ordered AlP0.4As0.4Sb0.2 [Imm2, no. 44], pressure: 4 GPa by HSE06 hybrid DFT → calculated energy gap 1.44 eV
Mo1 W1 Zr1 [I4mm, no. 107] by GGA-PBEsol → calculated energy gap 0.00 eV
Ti1 V2 [Cmmm, no. 65] by HSE06 hybrid DFT → calculated energy gap 0.00 eV
Au1 In1 Pt3 Sn1 [P3m1, no. 156] by HSE06 hybrid DFT → calculated energy gap 0.00 eV
BaCaBiAsO6 [R3] by SOGGA11 → calculated energy gap 2.08 eV
N1 Zr2 [I41/amd, no. 141], +4.5% (001) biaxial strain, out-of-plane dimension fixed by HSEsol → calculated energy gap 0.00 eV
antiferroelectric NaCN [Pmmn, no. 59] by DD-r2SCANH → calculated energy gap 9.86 eV
ZrSiC2 [P3m1] by TASK → calculated energy gap 1.36 eV
C3 Hf1 Nb2 Ta3 [P3m1, no. 156] by r2SCAN meta-GGA → calculated energy gap 0.00 eV
P1 Pd1 Sr1 [P-6m2, no. 187] by rMS-RPBEl → calculated energy gap 0.00 eV
C1 La1 N2 O2 Y1 [P3m1, no. 156] by r2SCAN meta-GGA → calculated energy gap 4.26 eV
B3 P2 Sb1 [P3m1, no. 156], under biaxial strain of +0.75% in the (0001) plane by HSE06 hybrid DFT → calculated energy gap 0.93 eV
Cu1 In1 Sn1 [P21/m, no. 11] by HSE06 hybrid DFT → calculated energy gap 0.00 eV
Bi3 La3 Se1 Te2 Y3 [Cm, no. 8], pressure: 2 GPa by GGA-PBEsol → calculated energy gap 0.00 eV
ScMnNi4 [F-43m] by HSE03 → calculated energy gap 0.00 eV
InGa3As4 [Cm] by HSE06 hybrid DFT → calculated energy gap 0.81 eV; vs measured: In0.25Ga0.75As (alloy, F-43m): band gap = 1.18 eV (film, strained on GaAs, optical measurement)
C1 N1 Na1 O1 [R3m, no. 160], pressure: 10 GPa by GW (G₀W₀@PBE) → calculated energy gap 7.88 eV
Ga2 Ge1 N4 Zn1 [Pmm2, no. 25] by HSE06 hybrid DFT → calculated energy gap 1.72 eV; vs measured: Ga2 Ge1 N4 Zn1 (alloy, P63mc): band gap = 3.02 eV
Ag1 Cs3 K2 Sb2 [R-3m, no. 166], under biaxial strain of -1.5% in the (0001) plane by r2SCAN meta-GGA → calculated energy gap 1.61 eV
HgPdAu6 [I4/mmm] by DFT-LDA → calculated energy gap 0.00 eV
ordered ZnS0.75Te0.25 [R3m, no. 160], -1.5% uniaxial strain parallel to [0001] by HSE06 hybrid DFT → calculated energy gap 1.26 eV
CsSrBiBr6 [P312], -1.6% biaxial strain in the (11-20) plane by TASK → calculated energy gap 4.81 eV
WNbS2Te2 [Cm] by rVV10 → calculated energy gap 0.00 eV
Ba2GeO4 [Fddd], on the lattice of Ba2SiO4 by HSE06 hybrid DFT → calculated energy gap 5.53 eV
ordered LiCl0.5Br0.5 [P-4m2, no. 115], pressure: 1 GPa by BLYP+D3 → calculated energy gap 5.70 eV
Au1 Cu1 La2 [R-3m, no. 166], same cell size and shape as La2PtAu by r2SCAN+SOC → calculated energy gap 0.00 eV
Cu2 Mg1 S4 Si1 [I-42m, no. 121] by GGA-PBEsol → calculated energy gap 1.64 eV; vs measured: Cu2 Mg1 S4 Si1 (orthorhombic, Pmn21): band gap = 3.2 eV
ordered Ga0.5Al0.5BN2 [R3m, no. 160], under biaxial strain of +2% in the (0001) plane by r2SCAN50 → calculated energy gap 7.10 eV
HfRuCuSi2 [I-4m2] by AM05 → calculated energy gap 0.00 eV
Bi2 Cl2 O1 Se1 [Cm, no. 8] by HSE06+D3(BJ) → calculated energy gap 2.48 eV
FeAsS [P21/c], at 3 GPa by TPSSh → calculated energy gap 1.30 eV; vs measured: FeAsS (P21/c) at ambient pressure: band gap = 0.78 eV
Cu3 Ni1 [I4/mmm, no. 139] by HSE06 hybrid DFT → calculated energy gap 0.00 eV; vs measured: Cu0.75Ni0.25 (alloy, Fm-3m): band gap = 0 eV (metallic, no gap)